First-principles data

Experimentally, ZrO2 (P21/c) has a band gap of 5.5 eV.
Task: estimate the HSE06 result for monoclinic zirconium dioxide (space group P2_1/c).
Answer: computed maximum gap around the Fermi energy 5.208 eV and computed HOMO-LUMO energy gap ΔE_HL 5.208 eV

Task: estimate the AM05 result for a neutral H vacancy in LiH2AsOF6 (space group Imma) (periodic cell with 44 atoms).
Answer: computed maximum gap around the Fermi energy 3.887 eV and computed HOMO-LUMO energy gap ΔE_HL 0.749 eV